| formula | space group | system | theory | formation energy from the elements [eV/atom] | experiment |
|---|---|---|---|---|---|
| Ca3Mn2FeGe3 | Pmmn | - | r²SCAN | -0.52 | - |
| Ca3SiO | Pm-3m | - | r²SCAN | -1.64 | - |
| Bi3O4Cl | P4/mmm | - | r²SCAN+rVV10 | -1.42 | - |
| NaPrTe2 | Fd-3m | - | r²SCAN | -1.60 | - |
| LiPdVO4 | Imma | - | r²SCAN | -1.89 | - |
| MnBeSi | P4/nmm | - | r²SCAN | -0.10 | - |
| TiSnO3 | C2/m | - | GGA-PBE | -2.34 | - |
| Fe11Co3Ir2 | P4/mmm | - | r²SCAN | -0.16 | - |
| CeFeRh6 | P4/mmm | - | r²SCAN | -0.34 | - |
| YbCuAs | P63/mmc | no spin | r²SCAN | -0.96 | - |
| Ti8O11 | C2/m | - | r²SCAN+U | -2.99 | - |
| Na4TiS4 | I-42m | - | r²SCAN+rVV10 | -1.38 | - |
| EuCdSbH | P4/nmm | - | r²SCAN | -0.65 | - |
| TaSF3 | Immm | - | r²SCAN+rVV10 | -2.68 | - |
| TlBi2O4Br | P4/mmm | - | r²SCAN+rVV10 | -1.20 | - |
| stumpflite (PtSb) | - | - | r²SCAN | -0.43 | formation enthalpy = -105 kJ/mol (298.15 K, direct synthesis calorimetry) |
| Sc4MgH6 | I4/mmm | - | r²SCAN | -0.62 | - |
| DyPtAuIn | P42/mmc | - | GGA-PBE | -0.80 | - |
| ReNCl4 | I4 | - | r²SCAN+rVV10 | -0.65 | - |
| PBrCl4 | R3m | - | r²SCAN+D4 | -0.70 | - |
| GaCl3 | C2/m | - | rev-vdW-DF2 | -1.22 | formation enthalpy = -525 kJ/mol, or -1.36 eV/atom (298 K, thermochemical tables) |
| BaCaSiO4 | P3 | - | r²SCAN | -3.28 | - |
| MnIr2 | P4/mmm | - | r²SCAN | -0.30 | - |
| TiTaGeC | P63mc | no spin | r²SCAN | -0.73 | - |